{"compound": "NaNO2", "space_group": "Imm2", "method": "r²SCAN", "cell volume per atom [Å³ per atom]": 12.9, "expt.": "volume 13.83 Å³/atom (diffraction)"}
{"compound": "AgInS2", "space_group": "Pna21", "method": "r²SCAN+rVV10", "cell volume per atom [Å³ per atom]": 24.3, "expt.": "volume 24.22 Å³/atom (diffraction)"}
{"compound": "rhombohedral TaTbC2(10-14) slab", "space_group": "#166", "method": "RPBE", "ΔE_H (RPBE) [eV]": -0.78}
{"compound": "hexagonal IrLi", "space_group": "#187", "method": "GGA-PBE", "mass per unit volume [g cm⁻³]": 12.22, "atomisation energy per atom [eV atom⁻¹]": 4.72, "DOS at the Fermi level [per eV per atom]": 0.58}
{"compound": "orthorhombic Be9Te6Se2Br2", "space_group": "#25", "method": "r²SCAN+rVV10", "mass per unit volume [g cm⁻³]": 4.71, "signed distance to the hull of all other phases (positive above) [meV/atom]": 39, "atomisation energy per atom [eV atom⁻¹]": 3.70}
{"compound": "cubic ZrMnSr2O6", "space_group": "#225", "method": "r²SCAN+U", "total magnetic moment per atom [μB per atom]": 0.00}
{"compound": "CuPO4", "space_group": "C2/c", "method": "r²SCAN+rVV10", "mass per unit volume [g cm⁻³]": 3.66, "signed distance to the hull of all other phases (positive above) [meV/atom]": 81, "atomisation energy per atom [eV atom⁻¹]": 4.80}
{"compound": "cubic NiBiBa2O6", "space_group": "#225", "method": "r²SCAN+U", "largest atomic magnetic moment [μ_B]": 1.34, "μ0M [T]": 0.08, "magnitude of the spin polarisation P at the Fermi energy [%]": 100, "energy by which FM order is favored over the best competing order [meV per magnetic atom]": 6.5}
{"compound": "rhombohedral ScNaTe2", "space_group": "#166", "method": "HSE", "calculated VBM–CBM gap [eV]": 1.42, "expt.": "band gap 1.2 eV (powder, optical absorption)"}
{"compound": "monoclinic RhSm2Si2", "space_group": "#12", "method": "r²SCAN", "formation energy per atom [eV atom⁻¹]": -0.98}
{"compound": "orthorhombic PtRuP", "space_group": "#62", "method": "r²SCAN", "cell volume per atom [Å³ per atom]": 14.5}
{"compound": "cubic perovskite rubidium magnesium chloride", "method": "r²SCAN", "formation energy per atom [eV atom⁻¹]": -2.23}
{"compound": "tetragonal BiPbRbF6", "space_group": "#107", "method": "r²SCAN", "total magnetic moment per atom [μB per atom]": 0.00}
{"compound": "Ge, doped with 10^20.45 cm⁻³ Ga, grown at 600 °C", "method": "HSE (25% exact exchange in Si, 33% in Ge) defect energies in mass action", "log10 of the p-type carrier density in 1/cm³": 20.45}
{"compound": "RhTaO4", "space_group": "I41md", "system": "(100) surface", "method": "r²SCAN+rVV10", "specific surface energy [J m-2]": 1.48}
{"compound": "(Be, S)-codoped GaP (10^18.95 and 10^17.3 cm⁻³, respectively) grown at 1000 °C and an anion share of 0", "method": "VASP (PBEsol)", "log10 of the p-type carrier density in 1/cm³": 18.94, "acceptor transition level relative to the VBM [eV]": 0.0392, "log10 of the number of compensating elementary charges per cm³": 17.26, "supersaturation expressed as a chemical potential difference [eV]": -0.382}